crystal  space group  system  experiment  theory  remark  result
SrGa2  P6/mmm  +1.5% uniaxial strain along [1-100]  -  MACE-MPA-0 (machine-learned potential)  -  volume per atom 26.3 Å³ per atom
Ga2B2As3Sb  P3m1  +1% biaxial strain in the (10-10) plane  -  PBEsol  -  electronic density of states near the Fermi level (within about 0.2 eV) 0.225 states/eV per atom; E_strained − E_unstrained 1.626 meV atom⁻¹; mean in-plane stress σ∥ (positive = tensile) 1.464 GPa
Ga4NP2As  P3m1  -  -  SG4  -  formation enthalpy -0.18 eV/atom
C18H10I2N2O4  P21/c  -  volume = 12.44 Å³/atom (293 K, diffraction)  SCAN+rVV10  doubtful: it relaxed to a cell whose proportions differ from the given one's by over 8%  volume per atom 10.9 Å³ per atom
NaAlSe2  I-42d  -0.8% axial strain in the [110] direction  -  DD-PBE0  -  calculated Eg^dir 4.269 eV
Hf3Br2Cl4  P3m1  -2.25% biaxial strain in the (0001) plane, other dimensions held  -  HSE06+D3  -  calculated Eg^dir 2.061 eV; hole conductivity effective mass (directional harmonic mean) 0.516 m₀; mean in-plane stress σ∥ (positive = tensile) -4.513 GPa
PoPBr  P3m1  -  -  r²SCAN+rVV10  -  hole conductivity effective mass (directional harmonic mean) 0.173 m₀
C12H12P2S2  P-1  external pressure of 3 GPa  -  HSE12s  doubtful  average electron effective mass 1.16 m₀
Y7Ir2Te2  Imm2  biaxially strained by +1.5% in the (010) plane, cell otherwise fixed  -  r2SCAN  -  mean nearest-neighbour (NN) spacing 2.972 angstrom; shortest center-to-vertex distance in the Ir coordination polyhedron 2.875 angstrom; longest Ir bond length in the first coordination shell 3.121 angstrom
NaLiV2S4  P-3m1  -  -  r2SCAN  -  calculated band gap 0.48 eV
Pu4BiAs3  Pm-3m  -  -  PBEsol  -  near-EF spin polarization 98.84 %; G_Hill 42.15 GPa; E_Hill 106.4 GPa; elastic stiffness c11 206.7 GPa; elastic stiffness c12 8.75 GPa; elastic stiffness c44 21.78 GPa
CoIn6  P4/mmm  +2% axial strain in the [100] direction  -  HISS  -  calculated band gap 0.00 eV
Ba2SrZr2PbO9  P-3m1  -  -  PBEsol  -  volume per atom 14.7 Å³ per atom
ScRh4Ga3  Pmmm  -  -  LDA (VWN)  -  calculated band gap 0.00 eV
PuPt  Pm-3m  -  -  MACE-MPA-0 (machine-learned potential)  -  bulk modulus 104 GPa
LuAlH6  R-3m  external pressure of 8 GPa  -  LDA  doubtful  hole conductivity effective mass (directional harmonic mean) 0.347 m₀
MnPt5Sb  P4/mmm  -  -  PBEsol  -  elastic stiffness c44 83.79 GPa; Poisson's ratio νH in the Hill approximation 0.335; aggregate compressional wave velocity VP 4.314 km s⁻¹; polycrystalline transverse sound velocity 2.150 km s⁻¹; Debye temperature derived from elastic moduli 282.1 K
Ru2CoPtNi2  P4mm  -  -  PBEsol  -  bulk modulus 278 GPa
ZnHgSeTe  Pmm2  -  -  Stillinger-Weber (force field)  -  softest optical mode frequency at q = 0 (negative if unstable) 79.29 cm⁻¹
V6SnSb  Pm-3  -  -  r2SCAN  -  Poisson's ratio νH in the Hill approximation 0.345; aggregate compressional wave velocity VP 5.893 km s⁻¹; polycrystalline transverse sound velocity 2.863 km s⁻¹; Debye temperature derived from elastic moduli 389.4 K
K2AlGaSe4  C2  C2 ordered phase, 33% dissimilar pairs  -  r²SCAN-L  doubtful: it includes the strain energy of another functional's geometry  formation enthalpy -1.15 eV/atom
ReAu3Cu  C2/c  -  -  HSE06  -  net magnetization 0.53 Bohr magnetons per atom
FePdAl2  P4/mmm  -  -  PBEsol+SOC  -  electronic density of states near the Fermi level (within about 0.2 eV) 0.292 states/eV per atom
Ni6CuAu  P2/m  -  -  PET-OMat-S (machine-learned potential)  -  formation enthalpy 0.09 eV/atom
RhMoO5  Amm2  at 2 GPa  -  PET-OMAD-S (machine-learned potential)  -  volume per atom 12.7 Å³ per atom
gamma′-TiCo3  -  +2.4% axial strain in the [111] direction  -  SOGGA11  -  electronic density of states near the Fermi level (within about 0.2 eV) 1.310 states/eV per atom; Fermi velocity averaged over the Fermi surface 2.108 10⁵ m/s; near-EF spin polarization -71.40 %; maximum spin magnetic moment on a single atom 1.082 μB; E_strained − E_unstrained 5.143 meV atom⁻¹; stress along the uniaxial loading direction (positive for tension) 6.040 GPa
AgCuAl2Se4  Amm2  -  -  r²SCAN+D4  -  volume per atom 22.8 Å³ per atom
CSi4  Imm2  -  -  MGGAC  -  electronic density of states near the Fermi level (within about 0.2 eV) 0.040 states/eV per atom
C13H9BrN2O2Se  P21/c  -  -  LDA  -  average electron effective mass 5.16 m₀
CaO2  C2/c  -  -  PBEsol  -  volume per atom 12.2 Å³ per atom
NaLi2CrO4  I-42m  external pressure of 2.5 GPa  -  PBEsol+DMFT  -  largest long-lived d-shell local moment in the paramagnetic state 0.999 μB; max. d-shell μ_inst 1.804 μB; quasiparticle mass enhancement 1/Z 2.187
Y5CoLi4  P4/mmm  -  -  PBEsol  -  net magnetization 0.07 Bohr magnetons per atom